First-principles data

Task: estimate the DD-r²SCANH result for Cd4Se3Te (P-4m2).
Answer: theoretical largest Eg near the Fermi energy 1.636 eV and theoretical gap between the highest occupied and lowest unoccupied levels 1.636 eV

Q: What does r²SCAN+rVV10 give for neutral hydrogen at an interstitial site in Nb4VN5 (P-6m2) (simulation box of 40 atoms)?
A: The DOS within ~0.4 eV of EF is 0.133 states/eV per atom.

Q: What does HSE06 hybrid DFT give for the (010) surface of Pb3TeO4I2 (Amm2) (5.7 Å film)?
A: The theoretical Eg (direct) is 3.022 eV.

Task: estimate the HSE06 hybrid DFT result for In4Ga2PAs5 (C2).
Answer: theoretical largest Eg near the Fermi energy 0.701 eV and theoretical gap between the highest occupied and lowest unoccupied levels 0.701 eV

Task: estimate the HSE06 hybrid DFT result for the (11-20) surface of KLaSSe (R3m) (6.5 Å film).
Answer: average nearest-neighbor distance 2.920 Å, film thickness (nucleus to nucleus) 4.502 Å and minimum interatomic distance 2.713 Å

Task: estimate the SOGGA result for the (010) Ba5ZnIn2 surface (Pbam) (7.1 Å thick layer).
Answer: E_vac − EF 2.16 eV

Q: What does r2SCAN meta-GGA give for the (100) ordered PbSe0.8Te0.2 surface (Immm) (8.7 Å thick layer)?
A: The IP is 4.57 eV.

Task: estimate the rev-vdW-DF2 result for Rb13Ba2Au5Br10 (I4) (long dopant–dopant distance) (remark: doubtful: it includes the strain energy of another functional's geometry).
Answer: pair association energy (negative favors association) 0.585 eV

Q: What does HISS give for the (100) Nb2Ti3C5 surface (C2/m) (17.8 Å thick layer) (remark: doubtful: it includes the strain energy of another functional's geometry)?
A: The surface formation energy is 4.16 J/m².

Q: What does DFT-LDA give for a neutral Y vacancy (14-fold site) in Y4O (Pm-3m) (35-atom cell)?
A: The DOS within ~0.4 eV of EF is 1.121 states/eV per atom.

Q: What does GGA-PBEsol give for a (001) film of Cr3Co (about 8 Å thick ({110} on the underlying cubic axes), with Fe for the outermost Co) (remark: doubtful)?
A: The E_vac − EF is 5.06 eV.

Q: What does GGA-PBEsol give for a (101)-oriented film of Ca4PtAu (t_film ≈ 12 Å, surface ∥ parent {111}_cubic, outermost Ca → Y)?
A: The average nearest-neighbor distance is 2.932 Å, the vertical distance between the top and bottom atoms is 9.912 Å and the distance from a substituted site to the nearest host atom in the film is 2.795 Å.

Task: estimate the DFT-LDA result for Nb.
Answer: mean atomic volume 17.2 A^3/atom
Experimentally, Nb (Im-3m) has a volume of 18.56 Å³/atom (diffraction).

Q: What does HISS give for ZrNbCN (P4mm)?
A: The DOS within ~0.4 eV of EF is 0.269 states/eV per atom.

Q: What does HSE06 hybrid DFT give for the (100) surface of AgSn (I4/m) (10.6 Å film)?
A: The DOS within ~0.2 eV of EF is 0.390 states/eV per atom.

Task: estimate the r2SCAN meta-GGA result for La2Ag3Cu (Pmm2).
Answer: theoretical band-gap energy 0.00 eV